DFT (PBEsol) predicts that monoclinic ordered Sc₀.₄In₀.₂Al₀.₄N (space group C2/m, no. 12) (+2% isotropic strain within the (001) plane) has a V/N of 10.6 Å3/atom. DFT-LDA gives half-Heusler TiIrAs a V/N of 16.5 Å3/atom. PET-OMAD-S (machine-learned potential) predicts that Ta2TiV2N5 (space group P3m1) has a V/N of 9.6 Å3/atom. DFT (PBEsol) gives orthorhombic HfTa₂C₂ (space group Immm, no. 71) (remark: doubtful: it relaxed to a cell whose proportions differ from the given one's by over 8%) a V/N of 13.5 Å3/atom. SCAN+rVV10 gives tetragonal FeAuNi (space group I4mm, no. 107) a V/N of 13.0 Å3/atom. MACE-MPA-0 (machine-learned potential) predicts that orthorhombic ordered Si₀.₅Ge₀.₁₂₅Sn₀.₃₇₅ (space group Pmm2, no. 25) (-0.8% isotropic strain within the (010) plane) has a V/N of 25.7 Å3/atom. HSE06 hybrid DFT predicts that trigonal Ca₂DyO₃ (space group P-3m1, no. 164) has a V/N of 14.2 Å3/atom. r2SCAN+rVV10 predicts that rhombohedral germanium monosulfide (GeS) (space group R-3m, no. 166) has a V/N of 21.2 Å3/atom. When GeS (Pnma) is measured, the volume is 20.48 Å³/atom (diffraction). vdW-DF3-opt1 gives delta-AuSn (space group P63/mmc) a V/N of 23.1 Å3/atom. In the lab, AuSn (P63/mmc) shows a volume of 22.35 Å³/atom (diffraction). r2SCAN meta-GGA gives tetragonal Nb₂PtPd (space group P4/mmm, no. 123) a V/N of 16.1 Å3/atom. DFT-LDA predicts that rhombohedral ordered In₀.₂₅Ga₀.₇₅Sb₀.₅As₀.₅ (space group R3m, no. 160) has a V/N of 26.4 Å3/atom. r2SCAN meta-GGA predicts that tetragonal Si₂CGe (space group P-4m2, no. 115) (at a pressure of 10 GPa) has a V/N of 14.0 Å3/atom. EAM (force field) predicts that FeSi-type PtAl has a V/N of 15.3 Å3/atom. DFT (PBEsol) predicts that tetragonal MgAu₂SnTe₄ (space group I-4, no. 82) (remark: doubtful: two programs disagree under PBEsol) has a V/N of 32.2 Å3/atom. r2SCAN meta-GGA gives cubic TaPtGa (space group F-43m, no. 216) ([110] axis strained uniaxially by -2%) a V/N of 18.1 Å3/atom. HSE06 hybrid DFT predicts that CaF2-type cobalt disilicide has a V/N of 12.4 Å3/atom. In the lab, it shows a volume of 12.87 Å³/atom (diffraction).